Rb3ErV2O8 (P-3m1) by r2SCAN meta-GGA (remark: not the ground state) -> formation energy from the elements -2.86 eV per atom
Cu3I2ClBr6 (C2/m) by r2SCAN meta-GGA -> volume 27.6 Å^3/atom
Sc4InY2As7 (R-3m), at 4.5 GPa by r2SCAN meta-GGA -> calculated band gap E_g 0.00 eV
C2H6N10O2 (P-1), at 2 GPa by rVV10 -> volume 8.2 Å^3/atom [observed: C2H6N10O2 (P-1) at ambient pressure: volume = 8.77 Å³/atom (298 K, diffraction)]